HSE06 predicts that LaAlS3 [R-3c] (remark: doubtful: the cell is unstable against strain in DFT) has a shear modulus (Hill average) of 32.29 GPa, a Young's modulus (Hill average) of 86.46 GPa, an elastic constant C11 of 145.6 GPa, an elastic constant C12 of 84.54 GPa, an elastic constant C13 of 55.20 GPa and an elastic constant C33 of 130.3 GPa.
rSCAN predicts that Li₂CdSiSe₄ [I4̄2m] has a formation energy of -0.95 eV/atom.
rMS-RPBEl gives PdNi₆Co₃Sn₂ [P3̄m1] a density of states within about 0.4 eV of the Fermi level of 0.807 states/eV per atom, a spin polarisation near the Fermi level of -39.21 % and a largest spin moment on one atom of 1.980 μB.
HSE06 predicts that Rb₂Cu₂STe [Amm2] has a calculated band gap of 2.53 eV.
PET-MAD-S 1.6 (machine-learned potential) gives silver arsenate [P4̄3n] (-1% biaxial strain in the (001) plane) a volume of 14.4 Å³/atom. Measurements on unstrained Ag3AsO4 (P-43n) find a volume of 14.31 Å³/atom (diffraction).
PBEsol predicts that SrTlO₃ [Pm3̄m] has a calculated band gap of 0.00 eV.
r2SCAN predicts that Ta6PdAu [P4/mmm] has a density of states within about 0.4 eV of the Fermi level of 0.871 states/eV per atom.
HSE06 gives TiGeSi2O8 [Pm] a calculated smallest direct gap of 3.003 eV and a hole mass (harmonic mean over directions) of 1.491 m_e.